Computed values

tetragonal CuAg in P4/nmm, no. 129; r2SCAN; average volume per atom: 14 Å3/atom
monoclinic Y4BCl5 in C2/m, no. 12; r2SCAN+rVV10; net magnetic moment μ: 0.0 μB/atom
orthorhombic BaNiF4 in Cmc21, no. 36; r2SCAN; shear elastic modulus: 30 GPa; Young's modulus: 78 GPa
tetragonal NaAlSe2 in I-42d, no. 122; r2SCAN; average volume per atom: 26 Å3/atom; vs measured: NaAlSe2 (C2/c): volume 24.88 Å³/atom (diffraction)
monoclinic Ca2MgGe2 in C2/m, no. 12; r2SCAN; energy cost of the most favourable interchange of two atoms of different species: 1.49 eV
B1 MgSe; RPA on RPBE's orbitals, for r2SCAN+rVV10's lowest face; RPA surface energy: 0.48 J m⁻²
Ca3Nb2O8 in C2/m; r2SCAN; net magnetic moment μ: 0.0 μB/atom
monoclinic Ca3ZnNi4(SO4)8 in C2/m, no. 12; r2SCAN+U; largest site-resolved magnetic moment: 1.74 μB; magnetisation μ0M: 0.00 T; energy advantage of parallel spin alignment over the best alternative arrangement: -2 meV per magnetic atom